First-principles data

DFT (r2SCAN) gives a Zn atom (bonded to 4 O; 3.71 Å from the defect) at an O vacancy holding two H (charge +2; as one H on metal and a hydroxyl; the missing O was bonded to 3 In and 1 Ga; nearest metals Ga at 1.8 Å, In at 2.3 Å, In at 2.5 Å, In at 2.5 Å and Ga at 3.6 Å) in amorphous phase of In-Ga-Zn-O with 2:1:2 cation stoichiometry (remark: such values missed their lab check; a learned potential made the glass; the sign means little, as η is near 1) a ⁶⁷Zn C_Q of -24.2 MHz and a quadrupole asymmetry parameter η of 0.95. r2SCAN+rVV10 gives the band of the bend of SiH bonded to two Cl and Si (the lower in wavenumber of 2 such; one mode per cell) at the reacting site after the step SiH2Cl2(g) → SiHCl2* + H* (at the two atoms of one dimer (bare Si and bare Si)) on clean Si0.25Ge0.75(001)-2×1 (2.5 nm² cell) (remark: not checked against measurements; this method's intensities are noisy on Si and Ge, and weak ones by twofold or more; the product may have lower forms) a surface-normal component of the infrared intensity per cell of 68 km/mol. DFT (r2SCAN) gives wurtzite-structure ZnO with 41.7% of its cation sites occupied by Ca (stress-free, one quasi-random Zn28Ca20O48 cell) (remark: not checked against measurements) a c-axis longitudinal acoustic velocity with piezoelectric stiffening of 5.71 km s⁻¹. RPBE ΔSCF on r2SCAN+rVV10 geometries gives a surface Ti atom (bonded to 8 Si, and to Cl of the adsorbate; 0.1 Å above the adsorbate-free surface's top heavy atom; one of 2 alike) beside reacted SiH2Cl2 (split into SiH2 (on Si and Ti) and 2 × Cl (on Ti)) on clean (001) face of TiSi2 in the C54 structure (coverage 0.64 per nm²) (remark: its lab check passed, but had no case like this; the thin slab distorts; the surface is metastable, as it has a lower form; other products may be lower) a ΔBE(Ti 2p3/2) vs. the substrate peak of 0.82 eV. DFT (r2SCAN) gives Ga_{i} in silicon (Si) (in the lowest form on its migration path) (remark: this method missed its lab check) a ΔV_rel (q = +1, EF = EV) of 14.1 Å^3 and a trace of the relaxation volume tensor for q = +1, EF at the CBM of 11.3 Å^3. r2SCAN+rVV10 gives the reaction Si-O + H2O → Si-OH + H-O of one molecule with one Si-O bond in glassy HfSiO4 (at one 1.62 Å bond picked as typical, with the attacked Si bonded to 4 O, and the leaving O to 2 Si at an angle of 133° to the bond, in the product) (remark: a learned potential made the glass; other bonds change too) a net charge on the attacked Si by Bader partitioning of 3.24 e, a Bader effective charge of the departing O atom of -1.48 e, a q_Bader(O of the molecule) of -1.45 e and a Bader charge q(H) of the transferred atom of 0.69 e. r2SCAN on r2SCAN+rVV10 geometries predicts that a free-standing (110) film of 8 cation layers cut from monoclinic (P21/c) HfO2 (2×1 cell, bare) (remark: not checked against measurements) has a surface formation energy (mean of both faces) of 1.66 J/m2, a relative energy with the bulk monoclinic (P21/c) phase set to zero of 491.1 meV per cation and an absolute vacuum-level difference between the two surfaces of 0.00 eV. rev-vdW-DF2 gives the dissociation of adsorbed CH3CH(CH3)O into adsorbed CH3C(CH3)O and H on Ir(111) (remark: not checked against measurements) an energy of reaction with all species adsorbed separately of -0.27 eV. r2SCAN-D4//ωB97X-D3(BJ) gives the reaction SiFBr(g) + e⁻ → SiBr⁻(g) + F(g) (remark: not checked against measurements) a thermodynamic threshold (T = 0 K) of 4.70 eV. DFT (r2SCAN) gives FeAl6 (space group Cmcm, No. 63) (axes b < a < c) a cell parameter a of 7.383 angstrom, a b lattice parameter of 6.407 angstrom and a lattice parameter c of 8.684 angstrom. As measured, it has a = 7.437 Å (diffraction, on the paper's own axes). DD-PBE0 on r2SCAN geometries predicts that an extra Ca atom in organosilicate glass (SiCOH) with CH2 as a quarter of its bridges (charge +2, mean over cells) (remark: not checked against measurements; the glass is a bond-switching model) has an overall barrier to travel 10 Å from the most stable position of 1.53 eV. LC-ωPBE-D3(BJ)/SMD//B3LYP-D4 predicts that the conversion of H2O and SiH(OH)(GeH3)2 to SiH(OH)2(GeH3) and GeH4 in an aqueous medium (undissociated molecules at 1 mol/L in pure water, no explicit solvent) (remark: checked against only a few measurements) has a reaction free energy at 25 °C of -86.8 kJ/mol. LAK on r2SCAN geometries predicts that an O atom (bonded to 3 Ga; 3.85 Å from the defect) at interstitial H (charge +1; as a hydroxyl; nearest metals Zn at 2.4 Å, Ga at 2.6 Å, Ga at 2.6 Å, Zn at 2.8 Å and Zn at 2.8 Å) in amorphous Ga-Zn oxide (Ga:Zn = 5:1) (remark: such values missed their lab check; a learned potential made the glass) has a ¹⁷O quadrupolar coupling constant C_Q of 4.94 MHz. r2SCAN+rVV10 gives the reaction N(g) → N(surface) on initially clean Ge(100)-p(2×2) with buckled dimers after adsorption of 6.3 N atoms per nm² (1.28 nm² cell) (remark: this method missed its lab check on metals; a rebuilt layer, which a real surface needn't reach) a mean reaction energy between zero coverage and this coverage of -4.68 eV. DFT (r2SCAN) predicts that ruthenium (Ru) (space group P6_3/mmc, No. 194) has a cell parameter a of 2.708 angstrom and a lattice parameter c of 4.268 angstrom. PBEsol on HSE06 geometries predicts that N_{i} in monoclinic gallium oxide (charge +2, spin 1/2, about C1 symmetry, nucleus: Ga with 3 O at 1.79 to 1.82 Å and 1 N at 1.98 Å, 1.98 Å from the atom with the most spin) (remark: the isotropic part lacks core polarization) has an isotropic hyperfine parameter a(⁶⁹Ga) of -31.9 MHz and an anisotropic part (A∥ − a_iso)/2 of the ⁶⁹Ga hyperfine interaction of -2.05 MHz. DFT (PBEsol) gives rutile-phase TiO2 ((101) film at +2% biaxial strain, space group P1, the ideal rutile cell's axes) (remark: not checked against measurements) an a-axis lattice constant of 4.649 angstrom, a b-axis lattice constant of 4.685 angstrom, a lattice parameter c of 2.928 angstrom, a cell volume divided by the number of formula units of 31.88 Å^3 and a largest deviation of α, β or γ from 90° of 1.6 deg. harmonic transition-state theory on optB88-vdW//rev-vdW-DF2 predicts that the dissociation of adsorbed CCHCHCO into adsorbed CCHCHC and O on Rh(111) (remark: the same calculation in rev-vdW-DF2 missed its lab check on barriers) has a lg(k_fwd/s⁻¹) at 200 °C of -3.9, a lg(k_fwd/s⁻¹) at 300 °C of -0.8, a lg(k_fwd/s⁻¹) at 400 °C of 1.3 and a base-10 logarithm of the per-site reverse rate constant in s⁻¹ at 300 °C and unit coverages of -0.7. r2SCAN-D4//ωB97X-D3(BJ) predicts that the gas-phase dissociative ionization e⁻ + Zn(CH2SiMe3)Cl → Zn(CH2SiMe3)⁺ + Cl + 2 e⁻ (remark: not checked against measurements) has a thermodynamic threshold (T = 0 K) of 11.60 eV. transition-state theory on rev-vdW-DF2//r2SCAN+rVV10 (no better than guessing on published processes) predicts that the initial uptake of HfCl4 after the inhibitor aniline (100 Pa; a layer with a one-molecule gap in each cell wherever it stays) on clean Cu(100) surface versus an a-SiO2 surface with 4.1 OH groups per nm² (precursor at 10 Pa) (remark: this method missed its lab check on sticking probabilities; first steps on ideal surfaces, not a film's selectivity; one patch of a glass that a learned potential made; the limits are for a further step that takes 1 s or no time; the slab has a lower form; this approach missed its lab check on selectivity; uptake on Cu(100) may be too high) has a lower limit of log10 of the uptake-rate ratio Cu(100)/SiO2 at 250 °C of -7.9, a lower limit of log10 of the uptake-rate ratio Cu(100)/SiO2 at 350 °C of -8.5, a maximum log10 ratio of uptake rates, Cu(100) over SiO2, at 250 °C (upper bound) of 0.4 and a maximum log10 ratio of uptake rates, Cu(100) over SiO2, at 350 °C (upper bound) of 1.0. HISS + transition-state theory with a kT/h prefactor gives normal Si-O bond near the interface of a-SiO2 on a-InGaZnO4 (0.4 Å into the amorphous InGaZnO4 from interface 1, total charge 0, reaction: Si-O + H2 → Si-H + H-O) (remark: one path at one site in one model; not checked against measurements) a decadic logarithm of the forward rate constant in 1/s, corrected for zero-point energy, at 125 °C of -10.8, a decadic logarithm of the forward rate constant in 1/s, corrected for zero-point energy, at 400 °C of -0.9, a decadic logarithm of the ZPVE-corrected rate constant of the reverse reaction in s⁻¹ at 125 °C of -10.0 and a decadic logarithm of the ZPVE-corrected rate constant of the reverse reaction in s⁻¹ at 400 °C of -0.4. HSE06-D3(BJ)//r2SCAN+rVV10 with a CCSD(T) cluster correction gives the etch step (*O)3Si(SH) + HCl(g) → (*O)2SiCl(SH) + *OH (HCl breaking the Si-O back bond) on α-cristobalite SiO2(101) with 4.9 single silanols per nm² (1.63 nm² cell) (remark: not checked against measurements) an adsorption energy E_ads before reaction (negative = exothermic) of -0.43 eV and an energy of the product state with respect to the non-interacting reactants of 1.05 eV. DFT-LDA gives B-doped tetragonal (P42/nmc) HfO2 with B on 12.5% of cation sites and compensating vacancies on 3.12% of O sites (stress-free, one quasi-random Hf28B4O62 cell) (remark: not checked against measurements; the tetragonal cell is distorted, and is tetragonal only on average; the cell is held, and may deform if free) a mean electronic dielectric constant of 4.95. a collision-limit estimate on PBE0-D3(BJ) predicts that the gas-phase reaction Co(SiH3)(CO)4 → Co(SiH3)(CO)3 + CO (remark: not checked against measurements) has a log10 of the upper-bound first-order rate constant (s⁻¹) in the high-pressure limit at 200 °C of 1.0, a log10 of the upper-bound first-order rate constant (s⁻¹) in the high-pressure limit at 300 °C of 4.0 and a log10 of the upper-bound first-order rate constant (s⁻¹) in the high-pressure limit at 400 °C of 6.1. rev-vdW-DF2 predicts that a bilayer of MoSSe (Se-Mo-S from the bottom) on MoSSe (S-Mo-Se from the bottom) sliding from AbA BaB to AbA CbC stacking (sites lettered from the bottom, anions in capitals) (remark: not checked against measurements; sensitive to the choice of valence shells) has an interlayer binding energy (BE) for the stacking sequence AbA BaB of 23.10 meV Å⁻², an interlayer slip barrier from AbA BaB stacking of 30.97 meV per unit cell, an activation energy per unit area for sliding away from the AbA BaB registry of 3.432 meV Å⁻², an E_barrier (sliding from AbA CbC) of 2.15 meV per unit cell and a peak shear stress between the layers on leaving the AbA BaB registry of 691 MPa. r2SCAN+rVV10 gives Ca-V co-doped wurtzite AlN with 8.33% Ca and 4.17% V on the cation sites (stress-free, one quasi-random Al42Ca4V2N48 cell) a static dielectric constant perpendicular to c at fixed strain of 8.82 and a static dielectric tensor component ε33 at fixed strain of 10.58. ωB97M-V/SMD//B3LYP-D4 gives the intermediate in the aqueous cleavage of the Ge-O bond of GeH2(GeH3)-OH (a cluster model of germanium) by HCl (3 further explicit waters, etchant at 1 mol/L, its parts already together, associative path; at this point: adduct) a WBI(Ge–O_leaving) of 0.22, an intrinsic atomic orbital (IAO) charge on the Ge center of 0.52 e, a partial charge on the leaving oxygen from intrinsic atomic orbital analysis of -0.74 e and a WBI of the newly formed Ge–Cl bond of 0.57. transition-state theory with Eckart tunneling on PW6B95-D3(BJ)//ωB97X-D3(BJ) predicts that the gas-phase reaction Al(CH3)3 + Si(NH2)4 → Al(CH3)2(NH2) + Si(CH3)(NH2)3 (second reactant: a molecular model of an amino group; surface modeled: silicon nitride) (remark: not checked against measurements) has a log10 k at 100 °C (high-pressure limit, k in cm³ molecule⁻¹ s⁻¹) of -19.9, a log10 k at 200 °C (high-pressure limit, k in cm³ molecule⁻¹ s⁻¹) of -19.0, a log10 k at 300 °C (high-pressure limit, k in cm³ molecule⁻¹ s⁻¹) of -18.4 and a log10 k at 400 °C (high-pressure limit, k in cm³ molecule⁻¹ s⁻¹) of -17.9. PBE0-D3(BJ)//ωB97X-D3(BJ) gives the Ir(PF3)⁺ + PF3⁻ channel in the electron-impact ion-pair dissociation of gas-phase Ir(PF3)2 (remark: not checked against measurements; includes a large, rough spin-orbit shift) a thermodynamic threshold (T = 0 K) of 10.08 eV. DFT (r2SCAN) predicts that shear displacement by [010] across the (101) plane in palladium monogermanide (PdGe) (space group Pnma, No. 62) (between atomic planes 1.60 Å apart, axes b < a < c) (remark: not checked against measurements) has an unstable stacking fault energy γ_usf with relaxation only normal to the slip plane of 906 mJ/m², a fractional slip displacement at the energy maximum, relaxed only along the plane normal of 0.5 and an ideal shear strength (atoms relaxed only normal to the slip plane) of 7.95 GPa. B3LYP-D4/C-PCM predicts that the fourth transition state in the aqueous cleavage of the Si-Sn bond of SiF3-SnH3 (a cluster model of SiGeSn) by HF (3 further explicit waters, etchant at 1 mol/L, associative path; at this point: H transfer) has a silicon–tin separation along the bond to the leaving group of 4.703 angstrom and a modulus of the imaginary frequency ωi of 1235 1/cm. LDA on r2SCAN+rVV10 geometries predicts that a shorted capacitor of polar (Pca21) ZrO2 (001) between RuAl(110) electrodes (8 cation planes thick, CsCl-type RuAl strained to fit the film, abrupt single-domain model, polarization counted from cubic fluorite) (remark: not checked against measurements) has an internal electric field along the film normal (positive along the polarization) of 1.0 MV/cm.